Computed values

| Crystal | Symmetry | Case | expt. | Theory | Remark | Result |
|---|---|---|---|---|---|---|
| Rb$_{2}$TeO$_{2}$F$_{4}$ | I4/m | - | - | hybrid DFT (HSE06) | doubtful: two programs disagree under PBEsol | k at 193 nm 0.092 |
| RbCuMnTe2 | I-4m2 | -2.4% uniaxial strain along [001] | - | DFT (LDA) | - | largest on-site spin moment 4.004 μ_B |
| BaSr2S3 | C2/m | - | - | TASK | doubtful | average electron effective mass 0.44 m_e |
| Gd2S3-type scandium oxide | - | - | Sc2O3 (Ia-3): volume 11.80 Å³/atom (diffraction) | DFT (r2SCAN) | - | atomic volume 10.3 Å³ per atom |
| C10H4Cl4N2O2 | C2/c | at 6 GPa | C10H4Cl4N2O2 (C2/c) at ambient pressure: volume 13.57 Å³/atom (173 K, diffraction) | r2SCAN+D3(BJ) | - | atomic volume 10.6 Å³ per atom |
| F (fluorine) | R$\bar{3}$m | under an applied pressure of 8 GPa | - | rVV10 | doubtful: two programs disagree under rVV10 | average electron effective mass 1.03 m_e |
| C3I3N3 | R-3c | at 1.5 GPa | - | r2SCAN+D3(BJ) | - | atomic volume 20.1 Å³ per atom |
| Yb$_{2}$H$_{3}$Br | P$\bar{3}$m1 | - | - | vdW-DF-cx+U+SOC | 4f levels left out | direction-averaged hole mass m$_{h}$ (harmonic mean) 0.205 m_e |
| Ti$_{2}$PdAg | Fm$\bar{3}$m | - | - | RPA@PBEsol | doubtful: it includes the strain energy of another functional's geometry | enthalpy of formation -0.18 eV/atom |
| RbK₄CuSb₂ | R3̄m, No. 166 | - | - | PBEsol+D3 | - | calculated band gap 0.96 eV |
| NbPt$_{5}$Cu$_{2}$ | I4/mmm | - | - | RPA@r2SCAN | - | enthalpy of formation -0.44 eV/atom |
| Ru$_{4}$RhNi | P3m1 | under an applied pressure of 2.5 GPa | - | DFT (r2SCAN) | - | change in cell volume -0.803 % |
| Fe$_{3}$Sn$_{2}$ | R$\bar{3}$m | - | - | DFT (r2SCAN) | doubtful: it includes the strain energy of another functional's geometry | enthalpy of formation 0.08 eV/atom |
| Rb$_{2}$LiI$_{3}$Br$_{6}$ | C2/m | - | - | PET-OMAD-S (machine-learned potential) | - | enthalpy of formation -0.97 eV/atom |
| monoclinic AgCNS | - | [100]–[010] shear strain: +4.5% | - | DFT-PBEsol | doubtful: it relaxed to a cell whose proportions differ from the given one's by over 8% | average electron effective mass 0.59 m_e |
| Lu$_{4}$CTe$_{3}$ | Cmmm | - | - | SevenNet-0 (machine-learned potential) | - | softest optical mode frequency at q = 0 (negative if unstable) 31.06 cm⁻¹ |
| Nb$_{4}$SiC$_{3}$ MAX phase | - | - | - | DFT (r2SCAN) | - | density 7.193 g cm⁻³; average distance from each atom to its closest neighbor 2.270 Å; lattice parameter a 3.189 Å; c 22.84 Å; average nearest-neighbor distance at the 12-coordinate Si site 2.931 Å |
| VInF3 | Pm-3m | - | - | MACE-MPA-0 (machine-learned potential) | - | G$_{Hill}$ 29.38 GPa; modulus of elasticity (Hill average) 76.44 GPa; Poisson's ratio (Voigt–Reuss–Hill average) 0.301; isotropic aggregate V$_{P}$ 4.698 km/s; shear sound speed (polycrystalline) 2.507 km/s; θ$_{D}$^el 332.1 K |
| InGa$_{3}$Al$_{2}$As$_{2}$Sb$_{4}$ | P1 | P1 chemical order, 43% hetero-pairs | - | PET-MAD-S 1.6 (machine-learned potential) | - | E − E(P1 order, 50% unlike pairs) 6.746 meV/atom |
| TaV$_{7}$ | I4/mmm | [001]–[100] shear strain: +1.5% | - | hybrid DFT (HSE06) | doubtful: the k-mesh, or the interpolation on it, may be too coarse | strain energy E$_{s}$ -0.565 meV/atom; σ$_{shear}$ -0.550 GPa |
| C$_{6}$GeSi$_{5}$ | P3m1 | - | - | PET-MAD-S 1.6 (machine-learned potential) | - | atomic volume 10.9 Å³ per atom |
| Cu$_{3}$PTe$_{4}$ | I$\bar{4}$2m | - | - | PET-MAD-S 1.6 (machine-learned potential) | - | compression modulus 57 GPa |
| ScInGa$_{2}$N$_{4}$ | P4/mmm | - | - | SCAN+rVV10 | - | atomic volume 10.8 Å³ per atom |
| D0a MoNi$_{3}$ | - | - | - | GAM | - | density of electronic states g(E) within roughly 0.2 eV on either side of the Fermi level 0.880 states/eV per atom |